tetragonal Ni₁₅Cu₄Ga (P4/mmm, No. 123) was studied in DFT-r2SCAN, where its mean atomic volume equals 11 Å³/atom. monoclinic Cu₂HgSnSe₂S₂ (C2, No. 5) was studied in DFT-r2SCAN, where its mean atomic volume equals 23 Å³/atom. Within DFT-r2SCAN, Y4P3S (I4/mmm) is found to have a mean atomic volume of 22 Å³/atom. σ-V₂Co was studied in DFT-r2SCAN, where its mean atomic volume equals 12 Å³/atom. When YSe (Fm-3m) is measured, the volume is 23.76 Å³/atom (diffraction). Within DFT-r2SCAN, rock salt yttrium monoselenide (Fm3̄m, No. 225) is found to have a mean atomic volume of 24 Å³/atom. hexagonal LaPdP (P6₃/mmc, No. 194) was studied in DFT-r2SCAN, where its mean atomic volume equals 21 Å³/atom. Within DFT-r2SCAN, monoclinic Er₂Co₃Si₅ (C2/c, No. 15) is found to have a mean atomic volume of 14 Å³/atom. Within r2SCAN+rVV10, tetragonal Ti₂Zn₂In (P4/m, No. 83) is found to have a mean atomic volume of 16 Å³/atom. trigonal In₂GeSiSe₆ (P31m, No. 157) was studied in r2SCAN+rVV10, where its mean atomic volume equals 25 Å³/atom. monoclinic Bi₂In₃GaS₉ (P2₁/m, No. 11) (NSP calculation) was studied in r2SCAN+rVV10, where its mean atomic volume equals 23 Å³/atom. Within vdW-DF-cx, trigonal Ca₁₈Ga₁₈TeSe₁₇S₂₇ (P3m1, No. 156) is found to have a mean atomic volume of 24 Å³/atom. tetragonal SrMg₈Hg₇Zn₁₆S₃₂ (P4̄2m, No. 111) was studied in r2SCANh, where its mean atomic volume equals 22 Å³/atom. tetragonal Cu₂GaAlSe₄ (I4̄, No. 82) was studied in DFT-r2SCAN, where its mean atomic volume equals 22 Å³/atom. Within MS2, orthorhombic Pt₇Ag₃ (Amm2, No. 38) is found to have a mean atomic volume of 15 Å³/atom. triclinic Bi₄MnFe₃O₁₂ (P1, No. 1) was studied in r2SCAN+rVV10, where its mean atomic volume equals 12 Å³/atom. Experimentally, CoSbS (Pmn21) has a volume of 17.15 Å³/atom (diffraction). Within r2SCAN+rVV10, cubic CoSbS (cobalt antimony sulfide) (P2₁3, No. 198) is found to have a mean atomic volume of 16 Å³/atom.